Computed values

Calculations on Nb4Ta5 (#139) (uniaxially strained by -3% along [001]) with DFT-PBEsol yield a V/N of 17 Å³/atom.
With r²SCAN+D3(BJ), we obtain for Sn2Hf2S7Se (#156) a V/N of 23 Å³/atom.
Calculations on Zr4Pd4In2BiSb (I-4) with DFT-PBEsol yield a V/N of 21 Å³/atom.
Calculations on AlInP2 (#115) (at a pressure of 2 GPa) with DFT-r2SCAN yield a V/N of 22 Å³/atom.
Calculations on TaNbAs2 (Imm2) with DFT-PBEsol yield a V/N of 17 Å³/atom.
Calculations on TaMnPd6 (P4/mmm) (at 5 GPa) with DFT-PBEsol yield a V/N of 14 Å³/atom.
Calculations on Sn4SSeTe2 (#12) with DFT-PBEsol yield a V/N of 28 Å³/atom.
With DFT-HSE06, we obtain for NiCoZr2Si2 (#12) (uniaxially strained by +1.5% along [100]) a V/N of 15 Å³/atom.
With r²SCAN+D3(BJ), we obtain for C16H12N8Se2 (P-1) a V/N of 11 Å³/atom.
With PET-OMat-S (machine-learned potential), we obtain for VAg4 (C2/m) a V/N of 17 Å³/atom.
With DFT-r2SCAN, we obtain for Hg3PbSSe3 (#156) a V/N of 31 Å³/atom.
With PET-OMat-S (machine-learned potential), we obtain for NiVSi (#62) a V/N of 12 Å³/atom.
With r²SCAN+D3(BJ), we obtain for Al2CuIr (#67) (uniaxially strained by -1.6% along [010]) a V/N of 13 Å³/atom.
With r²SCAN+D3(BJ), we obtain for C7H8N4S (#4) (at a pressure of 2 GPa) (remark: doubtful: the cell isn't fully relaxed) a V/N of 9 Å³/atom. In experiments on C7H8N4S (P21) at ambient pressure, the volume is 10.49 Å³/atom (296 K, diffraction).
Calculations on SnIn2Zn6Sc6 (#12) with DFT-PBEsol yield a V/N of 19 Å³/atom.
With vdW-DF2, we obtain for CoPuC2 (#38) ((001)-plane biaxial strain: +2.25%) a V/N of 14 Å³/atom.
Calculations on AuAgPd8 (#10) with r²SCAN+SOC yield a V/N of 15 Å³/atom.
With DFT-PBEsol, we obtain for delafossite CuYO2 (#166) a V/N of 15 Å³/atom.
Calculations on GaInP2 (#156) ((0001)-plane biaxial strain: +1.5%) with DFT-r2SCAN yield a V/N of 23 Å³/atom.
Calculations on Pb2Ca (#166) with MACE-MPA-0 (machine-learned potential) yield a V/N of 35 Å³/atom.
Calculations on Sc8In2AlGa (Imm2) (+3% biaxial strain in the (100) plane) with DFT-PBEsol yield a V/N of 22 Å³/atom.
With DFT-r2SCAN, we obtain for ZrTa2Ti3Sn3 (Amm2) a V/N of 19 Å³/atom.
Calculations on lanthanum cobalt oxide (LaCoO3) (#74) (at a pressure of 3 GPa) with PET-OMat-S (machine-learned potential) yield a V/N of 11 Å³/atom. In experiments on LaCoO3 (Pm-3m) at ambient pressure, the volume is 11.15 Å³/atom (diffraction).
With PET-MAD-S 1.6+D3(BJ) (machine-learned potential), we obtain for C6H4Br2S (#14) (at a pressure of 1 GPa) a V/N of 13 Å³/atom. Experiment gives C6H4Br2S (P21/c) at ambient pressure a volume of 14.62 Å³/atom (173 K, diffraction).